First-principles data

Boltzmann equation in PET-MAD, on a structure that the potential relaxed and DFT didn't predicts that Tl2HfSe3 (P21/m) (temperature: 300) has a Tr(κL)/3 at 300 K (BTE, ML interatomic potential) of 0.65 W/m·K, a κL along the highest-κL direction (BTE, MLIP, 300 K) of 1.10 W/m·K, a smallest principal value of the MLIP-based BTE lattice thermal conductivity tensor at 300 K of 0.35 W/m·K, an anisotropy factor κ_lat(max)/κ_lat(min) at T = 300 K from the BTE with MLIP force constants of 3.13, an average isotopically pure lattice thermal conductivity at 300 K (BTE, machine-learning potential) of 0.65 W/m·K and an average phonon linewidth-to-frequency ratio at 300 K from the Boltzmann transport equation with a machine-learned interatomic potential of 3.5 %.
Boltzmann equation in PET-MAD (on a structure that the potential relaxed and DFT didn't) gives Cs4HgP2 (No. 166) (temperature: 300) a Tr(κL)/3 at 300 K (BTE, ML interatomic potential) of 0.60 W/m·K, a κL along the highest-κL direction (BTE, MLIP, 300 K) of 0.60 W/m·K, a smallest principal value of the MLIP-based BTE lattice thermal conductivity tensor at 300 K of 0.50 W/m·K, an anisotropy factor κ_lat(max)/κ_lat(min) at T = 300 K from the BTE with MLIP force constants of 1.23, an average isotopically pure lattice thermal conductivity at 300 K (BTE, machine-learning potential) of 0.60 W/m·K and an average phonon linewidth-to-frequency ratio at 300 K from the Boltzmann transport equation with a machine-learned interatomic potential of 4.4 %.
Boltzmann equation in PET-MAD (on a structure that the potential relaxed and DFT didn't) predicts that HgZrAs2O8 (No. 82) (temperature: 300) has a Tr(κL)/3 at 300 K (BTE, ML interatomic potential) of 4.80 W/m·K, a κL along the highest-κL direction (BTE, MLIP, 300 K) of 5.70 W/m·K, a smallest principal value of the MLIP-based BTE lattice thermal conductivity tensor at 300 K of 2.90 W/m·K, an anisotropy factor κ_lat(max)/κ_lat(min) at T = 300 K from the BTE with MLIP force constants of 1.95, an average isotopically pure lattice thermal conductivity at 300 K (BTE, machine-learning potential) of 4.80 W/m·K and an average phonon linewidth-to-frequency ratio at 300 K from the Boltzmann transport equation with a machine-learned interatomic potential of 1.5 %.
Boltzmann equation in PET-MAD, on a structure that the potential relaxed and DFT didn't predicts that sphalerite-type CdSe (temperature: 300, grain: 50) has a Tr(κL)/3 at 300 K (BTE, ML interatomic potential) of 9.60 W/m·K, a κL along the highest-κL direction (BTE, MLIP, 300 K) of 9.60 W/m·K, a smallest principal value of the MLIP-based BTE lattice thermal conductivity tensor at 300 K of 9.60 W/m·K, an anisotropy factor κ_lat(max)/κ_lat(min) at T = 300 K from the BTE with MLIP force constants of 1.00, an average isotopically pure lattice thermal conductivity at 300 K (BTE, machine-learning potential) of 9.90 W/m·K and an average phonon linewidth-to-frequency ratio at 300 K from the Boltzmann transport equation with a machine-learned interatomic potential of 3.1 %. Experiment gives CdSe (wurtzite, P63mc) a thermal conductivity of 6.2 W/(m K) (single crystal).
Boltzmann equation in PET-MAD, on a structure that the potential relaxed and DFT didn't gives Ti2WS8 (No. 6) (temperature: 300) a Tr(κL)/3 at 300 K (BTE, ML interatomic potential) of 8.21 W/m·K, an average isotopically pure lattice thermal conductivity at 300 K (BTE, machine-learning potential) of 8.90 W/m·K, an average phonon linewidth-to-frequency ratio at 300 K from the Boltzmann transport equation with a machine-learned interatomic potential of 5.9 %, a ratio of coherences' conductivity κC to total lattice thermal conductivity at 300 K (Boltzmann equation, machine-learned force field) of 2 %, a 4-phonon scattering normalised by total scattering for heat-transporting modes at 300 K (phonon Boltzmann equation, MLFF) of 12 % and a MFP below which phonons contribute 50% of κ_lat at 300 K (ML potential, BTE) of 77.3 nm.
Boltzmann equation in PET-MAD, on a structure that the potential relaxed and DFT didn't predicts that AlNbO4 (No. 109) (temperature: 300) has a Tr(κL)/3 at 300 K (BTE, ML interatomic potential) of 5.86 W/m·K, a κL along the highest-κL direction (BTE, MLIP, 300 K) of 5.93 W/m·K, a smallest principal value of the MLIP-based BTE lattice thermal conductivity tensor at 300 K of 5.72 W/m·K, an anisotropy factor κ_lat(max)/κ_lat(min) at T = 300 K from the BTE with MLIP force constants of 1.04, an average isotopically pure lattice thermal conductivity at 300 K (BTE, machine-learning potential) of 5.86 W/m·K and an average phonon linewidth-to-frequency ratio at 300 K from the Boltzmann transport equation with a machine-learned interatomic potential of 3.5 %. In experiments on AlNbO4 (C2/m), the thermal conductivity is 2 W/(m K) (polycrystal, 90.6% dense, 298 K, laser flash with DSC heat capacity).
Boltzmann equation in PET-MAD, on a structure that the potential relaxed and DFT didn't predicts that Co2TeO6 (No. 162) (temperature: 300) has a Tr(κL)/3 at 300 K (BTE, ML interatomic potential) of 32.17 W/m·K, a κL along the highest-κL direction (BTE, MLIP, 300 K) of 32.47 W/m·K, a smallest principal value of the MLIP-based BTE lattice thermal conductivity tensor at 300 K of 31.57 W/m·K, an anisotropy factor κ_lat(max)/κ_lat(min) at T = 300 K from the BTE with MLIP force constants of 1.03, an average isotopically pure lattice thermal conductivity at 300 K (BTE, machine-learning potential) of 32.85 W/m·K and an average phonon linewidth-to-frequency ratio at 300 K from the Boltzmann transport equation with a machine-learned interatomic potential of 0.7 %.
Boltzmann equation in PET-MAD, on a structure that the potential relaxed and DFT didn't predicts that Ag2CuSbS4 (No. 31) (temperature: 300) has a Tr(κL)/3 at 300 K (BTE, ML interatomic potential) of 0.66 W/m·K, an average isotopically pure lattice thermal conductivity at 300 K (BTE, machine-learning potential) of 0.66 W/m·K, an average phonon linewidth-to-frequency ratio at 300 K from the Boltzmann transport equation with a machine-learned interatomic potential of 6.6 %, a ratio of coherences' conductivity κC to total lattice thermal conductivity at 300 K (Boltzmann equation, machine-learned force field) of 20 %, a 4-phonon scattering normalised by total scattering for heat-transporting modes at 300 K (phonon Boltzmann equation, MLFF) of 25 % and a MFP below which phonons contribute 50% of κ_lat at 300 K (ML potential, BTE) of 16.1 nm.